Simulation summary

formula & symmetry & system & method & remark & calculated band gap E_g [eV] & expt. \\
\hline
orthorhombic CuIInP & I2₁2₁2₁ & under +4.5% shear between [010] and [001] & PBE & - & 0.26 & - \\
Li3Ga2FeS6 & - & sheet & r2SCAN+rVV10 & not the ground state & 0.97 & - \\
MgNiO2 & P3m1 & - & AM05 & - & 0.35 & - \\
wurtzite MgTe & - & +0.8% [0001] uniaxial strain & GW (G₀W₀@PBEsol) & - & 3.48 & unstrained MgTe (β, wurtzite, P63mc): band gap 3.49 eV (direct) \\
monoclinic NiO₄W & P2/c & ferromagnetic (001) planes stacked antiferromagnetically & r²SCAN & - & 2.14 & NiO4W (P2/c): optical gap 3.0 eV (from a Tauc plot that assumes an indirect gap, at room temperature, by optical absorption, on a platelet of compacted powder) \\
ScGaSi2O7 & C2 & - & HSE03 & - & 5.55 & - \\
AlIn2GaAs2P2 & Pmm2 & - & PBEsol & - & 0.65 & - \\
tetragonal O₆SnSr₂Zr & I4/m & +2.25% (001) biaxial strain, out-of-plane dimension fixed & PBE0@PBE & - & 6.34 & - \\
tetragonal ordered In₀.₅Al₀.₅Sb & P4̄m2 & uniaxial [001] strain of +2.4%, laterally clamped & PBE0 & - & 1.73 & - \\
PbFe2SnO6 & R3 & +4.5% shear strain between [1-100] and [11-20] & PBEsol & - & 0.44 & - \\
zinc-blende GaP & F-43m & - & HSE06+D3(BJ) & - & 2.34 & band gap 2.35 eV (an indirect gap, at 1.3 K) \\
ZnN2H4Te & P21 & - & HSE06@PBE & - & 3.23 & - \\
Ga3AlAs4 & P3m1 & +2.4% uniaxial strain along [0001] & PBE0 & - & 1.86 & Ga0.75Al0.25As (alloy, F-43m): band gap 1.81 eV (film, 300 K, direct, reflectivity) \\
monoclinic ordered CdS₀.₅Se₀.₅ & Cm & Cm atomic arrangement with 56% mixed pairs & revPBE & - & 0.92 & - \\
trigonal ordered AlSe₀.₇₅S₀.₂₅ & P3m1 & - & B3LYP & - & 2.57 & - \\
tetragonal GeHf₅N₈ & I4̄ & - & HSE06 & - & 2.86 & - \\
orthorhombic SnCN₂H₅Br₃ & Amm2 & - & HSE06@PBE & - & 1.38 & - \\
tetragonal ordered PbZr₀.₅Ti₀.₅O₃ & P4mm & - & TASK & - & 3.34 & - \\
MgY2Te4 & P-6m2 & - & LDA & - & 0.83 & - \\
rhombohedral BiGe₂SbSe₅ & R3m & - & vdW-DF-cx & doubtful: so small a gap may close between the k-points & 0.08 & - \\
Ba2BiTaO6 & P4/mmm & - & HSEsol & - & 0.00 & Ba2BiTaO6 (R-3): band gap 3.2 eV (film, 40 nm, optical absorption) \\
rutile F₂Mn & P4₂/mnm & +3.6% (001) biaxial strain, out-of-plane dimension fixed & PBE+U & not the ground state & 2.37 & unstrained F2Mn (rutile, P42/mnm): band gap 9.0 eV \\
Mo4SSe7 & Cm & +0.8% uniaxial strain along [010] & PBE+D3(BJ) & - & 0.71 & - \\
hexagonal Rb₃Sb & P6₃/mmc & lattice parameters set to K₃Sb values & HSE06@PBE & - & 0.80 & unstrained Rb3Sb (β, cubic): band gap 1.0 eV \\